DFT results

Compound & Space group & Case & Functional & Remark & Calculated band gap [eV] & expt. \\
\hline
YSbO2S & P21/m & - & PBE & - & 0.07 & - \\
LaBe2H7 & P21/m & - & r2SCAN & - & 2.69 & - \\
tetragonal DyCuOSe & P4/nmm & - & r2SCANh & 4f levels left out & 2.40 & - \\
triclinic Cs₂RbVCl₆ & P1̄ & - & r2SCAN+U & - & 1.65 & - \\
CsBi2F7 & Fm-3m & - & HSE06 & - & 2.39 & - \\
rhombohedral Y₃S₂F₂ & R3̄m & - & r2SCAN+rVV10 & - & 0.00 & - \\
cubic GdPtSn & F4̄3m & - & r2SCAN & - & 0.00 & - \\
Ac2SnI2 & R-3m & - & HSE06 & - & 0.69 & - \\
orthorhombic Na₂HF & Pnma & - & PBE & - & 4.01 & - \\
monoclinic NaBiO₂ & C2/c & - & r2SCANh & - & 2.13 & - \\
hexagonal LiCaSb & P6₃mc & - & r2SCAN & - & 0.74 & - \\
NaCaMnF6 & P21 & - & r2SCAN+U+rVV10 & - & 2.55 & - \\
monoclinic MoP₄ & C2/m & - & r2SCAN & - & 0.00 & - \\
trigonal BaZr(AsO₄)₂ & P3̄m1 & - & r2SCAN & - & 4.38 & - \\
Na3LaBr6 & P-31c & - & HSE06 & - & 5.74 & - \\
monoclinic Cu₅ScS₄ & C2/m & - & r2SCAN & - & 0.68 & - \\
honeycomb Na₂IrO₃ & - & - & r2SCAN+rVV10 & - & 0.00 & optical gap = 0.34 eV (onset of Mott gap, approximate) \\
cubic Ar₂NaIF₆ & Fm3̄m & - & HSE06 & - & 5.33 & - \\
hexagonal LuHBr₂ & P6₃/mmc & - & HSE06 & - & 4.65 & - \\
tetragonal CoGeAsO₆ & P4₂nm & spin-unpolarized & PBE & - & 0.37 & - \\
double perovskite Ba₂LuTaO₆ & - & - & HSE06 & - & 5.07 & - \\
Li2BaGeS4 & I-42m & start: r²SCAN & GW (G0W0@r2SCAN) & - & 4.04 & band gap = 3.66 eV (powder) \\
cubic perovskite CsSnCl₃ & - & - & DD-RSH-CAM with spin-orbit coupling & - & 1.20 & band gap = 2.83 eV (cubic perovskite, powder, 300 K, UV-visible diffuse reflectance) \\
tetragonal Li₂AcSi₂ & I4/mmm & - & r2SCAN & - & 0.00 & - \\